DFT results

1. wurtzite GaP (P63mc, no. 186): DFT (PBEsol) softest optical mode frequency at q = 0 (negative if unstable) 73.40 cm-1
2. BaPd2PAs (P4mm, no. 99): DFT (PBEsol) density of electronic states g(E) within roughly 0.2 eV on either side of the Fermi level 0.396 states/eV per atom
3. Cd3SeTe2 (P3m1, no. 156), +1% uniaxial strain along [0001]: r2SCAN meta-GGA a-axis length 4.523 angstrom, c-axis length 22.51 angstrom, mass density 5.591 g cm⁻³, average nearest-neighbour interatomic distance 2.752 angstrom, shortest Te–neighbor distance in the first coordination shell 2.814 angstrom, longest Te–X distance (X = first-shell neighbor) 2.856 angstrom
4. Ruddlesden-Popper Ba2SnO4: DFT (PBEsol) average volume per atom 16.2 Å³ per atom [expt.: volume = 16.17 Å³/atom (diffraction)]
5. KHgAs3O6 (R3, no. 146): MACE-MPA-0 (machine-learned potential) C44 4.70 GPa, polycrystalline Poisson's ratio ν (Hill average) 0.408, longitudinal sound speed in the polycrystalline material 2.582 km s⁻¹, polycrystalline transverse sound velocity 1.017 km s⁻¹, Debye temperature from elastic constants 125.4 K
6. MnP-type NiSi (Pnma): r2SCAN+rVV10 density of electronic states g(E) within roughly 0.2 eV on either side of the Fermi level 0.230 states/eV per atom
7. lead silicide (Pb3Si5) (Amm2, no. 38): DFT (PBEsol) a-axis length 3.947 angstrom, b lattice parameter 8.609 angstrom, c-axis length 12.46 angstrom, mass density 5.979 g cm⁻³, average nearest-neighbour interatomic distance 2.481 angstrom
8. ordered Sn0.125Ge0.125Si0.75 (Amm2, no. 38), -0.8% uniaxial strain along [010]: GFN1-xTB (tight binding) strain energy per atom 0.458 meV atom⁻¹, stress along the uniaxial loading direction (positive for tension) -0.799 GPa
9. Al3PAs2 (P3m1, no. 156), +1% biaxial strain in the (0001) plane: DFT (PBEsol) softest optical mode frequency at q = 0 (negative if unstable) 65.99 cm-1, direction-averaged optical dielectric constant 9.177
10. gallium aluminum nitride (Ga2AlN3) (P3m1, no. 156), at 6 GPa: PW91 orientationally averaged effective hole mass (harmonic average) 0.633 m0
11. terbium iron germanide (TbFe6Ge6) (Cmcm, no. 63): DFT (PBE) a-axis length 8.176 angstrom, b lattice parameter 17.71 angstrom, c-axis length 5.116 angstrom [expt.: a = 8.131, b = 17.699, c = 5.126 Å (diffraction, on the paper's own axes)]
12. cobalt nickel boride (CoNi2B3) (C2/m, no. 12), at 6 GPa: DFT-LDA density of electronic states g(E) within roughly 0.4 eV on either side of the Fermi level 0.363 states/eV per atom
13. W4MoC5 (Cm): DFT (PBEsol) density of electronic states g(E) within roughly 0.2 eV on either side of the Fermi level 0.161 states/eV per atom
14. Y3Sc2InN6 (P3m1): PET-OMat-S (machine-learned potential) (remark: without LO-TO splitting) highest optical phonon frequency at Γ 577 cm-1
15. ordered InSe0.75S0.25 (P3m1, no. 156): PBE+D3(BJ) (remark: without LO-TO splitting) highest optical phonon frequency at Γ 259 cm-1
16. ilmenite-type ZnTiO3: DFT (PBEsol) total (electronic + ionic) dielectric constant 25.4 [expt.: static permittivity = 19 (ilmenite, ceramic, microwave, 10 GHz)]